DFT results

According to PBEsol, TiTaRuCo [#99] has a V/N of 14.1 Å3/atom.

According to LDA, a two-dimensional (2D) nanosheet of BN [#187] (1L) (remark: doubtful: the pseudopotential, basis or grid may have caused an error) has a calculated band gap of 4.48 eV. In experiments on BN (P-6m2), the optical gap is 5.83 eV (film, 1 layer, UV-vis absorption).

At the PBE level, TiSi(010) [#65] (slab thickness = 6.3 Å) shows a vacuum work function of 3.57 eV.

According to MACE-MPA-0 (machine-learned potential), a neutral Pt-on-Ga antisite (4-fold site) in PtZnGa2Al2 [R3m] (24-atom cell, from the pure elements) has a ΔEf of -0.62 eV.

At the PBE+D3(BJ) level, Sr2AlIn3S8 [Pm] (remark: doubtful: it includes the strain energy of another functional's geometry) shows an energy relative to the composition-weighted average of SrIn2S4 and SrAl2S4 in their Cccm forms of 8.225 meV/atom.

At the PBEsol level, ThAl2(11-20) [#191] (slab thickness = 11.0 Å) shows a density of states within about 0.2 eV of the Fermi energy of 0.633 states/eV per atom.

According to PBEsol, CdTaVO6(010) [#8] (slab thickness = 3.7 Å) has an ionization potential of 7.52 eV.

According to PBE, Si2GeSn(11-20) [#160] (4.1 Å film with H-terminated surfaces) has an ionization potential of 5.05 eV.

At the PBEsol level, Mg(311) [#225] (slab thickness = 9.5 Å) shows a surface formation energy of 0.80 J m-2. In experiments on Mg (P63/mmc), the mean surface energy is 0.79 J/m².

At the r2SCAN level, zircon-type LuAsO4 (remark: doubtful) shows a hole effective mass (harmonic mean over directions) of 3.388 m₀.

According to PBE, Cu2AlGaO4(11-20) [#164] (slab thickness = 4.4 Å) has a surface formation energy of 1.12 J m-2.

At the PBEsol level, the (11-20) surface of Ti2ZrCN2 [P3m1] (6.2 Å film) shows a nearest-neighbor distance averaged over all atoms of 2.018 Å, a distance between the top and bottom atomic planes of the slab of 4.740 Å and a shortest interatomic contact of 1.956 Å.

At the r2SCAN level, FeNiB2 [#119] shows a density of states within about 0.4 eV of the Fermi energy of 0.412 states/eV per atom, a spin polarisation near the Fermi level of -2.14 % and a largest atomic spin magnetic moment of 1.475 Bohr magnetons.

According to PBEsol, Sr2CuO3 [#71] has a density of states within about 0.2 eV of the Fermi energy of 0.115 states/eV per atom.

According to SevenNet-l3i5 (machine-learned potential), AgBiOTe [#129] has a C44 of 14.63 GPa.

According to MACE-MPA-0 (machine-learned potential), L12 Ni3Pd(111) [#221] (slab thickness = 8.4 Å) has a surface formation energy of 1.88 J m-2.

At the PBE level, the point defect V_Hf (q = 0) in HfZrCN [#160] (28-atom supercell) shows a density of states within about 0.4 eV of the Fermi energy of 0.173 states/eV per atom.

At the r²SCAN+rVV10 level, a neutral W vacancy (next to 3 S and 3 Te) in W2SSeTe2 [P3m1] (24-atom cell, from the pure elements) shows a ΔEf of 3.16 eV.

According to HSE06, the (100) surface of HfSiO4 [P-421m] (6.7 Å film) has a calculated band gap of 5.14 eV. In experiments on bulk HfSiO4 (amorphous), the band gap is 6.0 eV.

According to revPBE, the point defect V_W (q = 0) in a sheet of WSeTe (36-atom supercell) (remark: doubtful) has a vacuum work function of 4.76 eV.

At the PBE level, a neutral As interstitial in Al4AsP3 [P-43m] (32-atom cell, from the pure elements) (remark: doubtful: it includes the strain energy of another functional's geometry) shows a ΔEf of 3.86 eV.

According to GLLB-SC, beta-Si3N4(0001) (slab thickness = 4.4 Å) has a calculated band gap of 3.21 eV. In experiments on bulk Si3N4 (amorphous), the band gap is 5.0 eV (298 K).

According to PBEsol, the point defect V_S (q = 0) (site 6 of 6) in Cd2HgS3 [#156] (36-atom supercell) has a mean outward displacement of first-shell atoms from the defect site of -0.419 Å and a largest displacement of a host atom of 0.705 Å.

According to PBE+D3(BJ), a two-dimensional (2D) nanosheet of CeOS [#156] (2L) (remark: doubtful) has a vacuum work function of 6.06 eV.

According to r2SCAN, the (100) surface of ZrCuSiAs [P4/nmm] (7.3 Å film) has a density of states within about 0.2 eV of the Fermi energy of 0.476 states/eV per atom.

At the HSE06 level, a sheet of Hf3SeS5 shows an ionization potential of 6.71 eV.

According to HSE06@PBE, the (11-20) surface of MgCdTe2 [P3m1] (6.8 Å film) has an ionization potential of 6.03 eV.

At the PET-OMat-S (machine-learned potential) level, the (010) surface of Ni2GeSi [Pmn21] (5.3 Å film) shows a surface formation energy of 1.50 J m-2.

According to r2SCAN, tetragonal ZrAl3(100) (slab thickness = 6.0 Å) has a density of states within about 0.2 eV of the Fermi energy of 0.602 states/eV per atom.

According to PBE, the point defect Si_Al (4-fold site) in BaIn2Al2 [#44] (x_Si = 10%) has a density of states within about 0.4 eV of the Fermi energy of 0.325 states/eV per atom.

At the PBE level, GaAl3PAs3(11-20) [#160] (slab thickness = 4.0 Å) shows an E_vac − E_CBM of 3.71 eV.

According to PBEsol, Na2S(001) [#62] (slab thickness = 4.2 Å) has an E_vac − E_CBM of 1.42 eV.